Computed values

Task: estimate the HSE06 result for the (110) surface plane of Cu1 In4 Y5 [P4/mmm] (4.9 Å film).
Answer: work function 3.19 eV

Task: estimate the HISS result for the (100) surface plane of Ag4 Mg2 Sr1 [I4/mmm] (3.6 Å film) (remark: doubtful).
Answer: density of states within about 0.2 eV of the Fermi level 0.442 states/eV per atom

In the lab, undoped Ca1 O1 (Fm-3m) shows a band gap of 7.0 eV.
Q: What does HSE06 give for tin replacing calcium in Ca1 O1 (1 in 16)?
A: The computed widest gap near the Fermi level is 3.087 eV and the computed gap between filled and empty levels is 3.087 eV.

Q: What does PBEsol+DMFT give for In1 Rh4 Se8 [F-43m]?
A: The largest lasting moment of a d shell in the paramagnet is 0.062 μB and the largest instantaneous moment of a d shell is 1.191 μB.

Task: estimate the HSE06 result for tantalum replacing tungsten (6-fold site) in Hf1 W2 [P6_3/mmc] (1 in 24).
Answer: density of states within about 0.4 eV of the Fermi level 0.363 states/eV per atom

Q: What does PBEsol give for K2Li3AgV2O8 [P-4]?
A: The formation energy is -2.11 eV per atom.

Q: What does mBEEF give for the (100) surface plane of Mg2 Si1 [P4/nmm] (8.3 Å film)?
A: The density of states within about 0.2 eV of the Fermi level is 0.134 states/eV per atom.

Q: What does HSE06 give for the (010) surface plane of P1 S2 Se3 Y6 [C2/m] (17.7 Å film)?
A: The work function is 2.42 eV.

Q: What does PBEsol give for CsK2At3 [P-3m1]?
A: The elastic constant C13 is 8.77 GPa, the elastic constant C33 is 13.96 GPa, the elastic constant C44 is 8.49 GPa, the Poisson's ratio (Hill average) is 0.300, the longitudinal speed of sound in a polycrystal is 1.898 km/s and the transverse speed of sound in a polycrystal is 1.014 km/s.

Q: What does HSE06 give for magnesium replacing titanium in rhombohedral BaTiO3 (1 in 7) (remark: doubtful: it includes the strain energy of another functional's geometry)?
A: The substitution energy is 7.35 eV.

Task: estimate the MACE-MPA-0 (machine-learned potential) result for zinc replacing cobalt in Co1 Ni4 Pd3 [C2/m] (1 in 4).
Answer: substitution energy -0.85 eV

Q: What does r2SCAN+SOC give for a neutral palladium interstitial in La1 Pd12 Y3 [P4/mmm] (32-atom cell, from the pure elements) (remark: doubtful: it includes the strain energy of another functional's geometry)?
A: The formation energy is 1.47 eV.

Task: estimate the SevenNet-0 (machine-learned potential) result for a neutral iodine-on-thallium antisite in a sheet of I1 La1 Tl1 (24-atom cell, from the pure elements).
Answer: formation energy -0.96 eV

Q: What does optB88-vdW give for zinc replacing iridium in Ir1 O2 [P4_2/mnm] (1 in 8) (remark: doubtful: it includes the strain energy of another functional's geometry)?
A: The substitution energy is -0.80 eV.

Task: estimate the SCAN+rVV10 result for the (110) surface plane of Hf1 Ir2 Mg1 [P4/mmm] (9.1 Å film).
Answer: work function 4.72 eV

Q: What does r2SCAN give for tungsten replacing tantalum in Pd1 Ta1 [P4/nmm] (1 in 16)?
A: The lattice constant a is 3.289 Å, the lattice constant c is 6.039 Å, the mean distance from the doped site to its 14 nearest neighbours is 2.960 Å and the change in volume per atom is -0.376 %.

Q: What does TM give for a neutral gold vacancy (6-fold site) in Au5 Y1 [F-43m] (24-atom cell)?
A: The density of states within about 0.4 eV of the Fermi level is 0.446 states/eV per atom.

Q: What does rVV10 give for a sheet of CoO2 [R-3m] (1 layer)?
A: The cleavage energy is 0.43 J/m².

Q: What does PBEsol give for the (11-20) surface plane of Hg2 S3 Te1 Zn2 [P3m1] (10.1 Å film)?
A: The surface energy is 0.10 J/m².

Task: estimate the r2SCAN result for gallium replacing zinc (site 2 of 2) in Cd1 Hg1 Se4 Zn2 [P1] (1 in 8).
Answer: lattice constant a 4.195 Å, lattice constant b 7.242 Å, lattice constant c 7.309 Å, mean distance from the doped site to its 4 nearest neighbours 2.559 Å and change in volume per atom 1.367 %

Task: estimate the optB86b-vdW result for a neutral interstitial hydrogen atom in As1 Co1 Hf1 [Pnma] (24-atom cell, from the pure elements) (remark: doubtful: it includes the strain energy of another functional's geometry).
Answer: formation energy 0.51 eV

Q: What does HSE06 give for a (100) film of CoAu2Zn5 (about 8 Å thick (on the ordered crystal's own axes))?
A: The computed band gap is 0.00 eV.

Task: estimate the r2SCAN+SOC result for the (100) surface plane of Ag3 Ga1 Mg1 Zn1 [P2_1/m] (14.8 Å film).
Answer: surface energy 1.02 J/m²

Task: estimate the r2SCAN+rVV10 result for Fe1 Ga3 Sc4 [P4/mmm].
Answer: volume 17.5 Å³ per atom

Q: What does PBEsol give for Sb substituting for S (next to 1 Hg and 3 Zn) in Cd2HgZn3S6 [P3m1] (1 in 18) (remark: doubtful: the moment doesn't fit the electron count, so bands are partly filled on this k-mesh)?
A: The net spin moment of the cell is 0.556 μB and the largest spin moment on one atom is 0.117 μB.

Task: estimate the PET-OMat-S (machine-learned potential) result for a neutral iron-on-silicon antisite in Fe3 Si1 [P4/mmm] (32-atom cell, Fe-rich).
Answer: formation energy 0.08 eV

Task: estimate the r2SCAN+D3(BJ) result for As4 Hf1 Pd4 Ti1 Zr1 [Pm].
Answer: computed gap between filled and empty levels 0.000 eV

Q: What does HSE06 give for nitrogen replacing oxygen (6-fold site) in Cl1 La1 Nb2 O7 Rb2 [P4/mmm] (14.3% N) (remark: doubtful: differences from other cells or methods may come from unequal k-meshes, smearings or other settings)?
A: The largest spin moment on one atom is 0.623 μB.

Q: What does HSE06 give for the (010) surface plane of Cu1 La3 Pt1 [C2/m] (8.1 Å film)?
A: The computed band gap is 0.00 eV.

Task: estimate the MACE-MPA-0 (machine-learned potential) result for P substituting for N (site 2 of 7) in HfZr5TiN7 [Cm] (1 in 21).
Answer: substitution energy 1.62 eV

Task: estimate the LDA result for La1 N1 Ni2 Sb1 [Cmcm].
Answer: computed band gap 0.00 eV

Q: What does PBEsol give for a neutral oxygen vacancy in Cu1 K2 N6 O12 Pb1 [Fmmm] (44-atom cell, from the pure elements)?
A: The formation energy is 2.11 eV.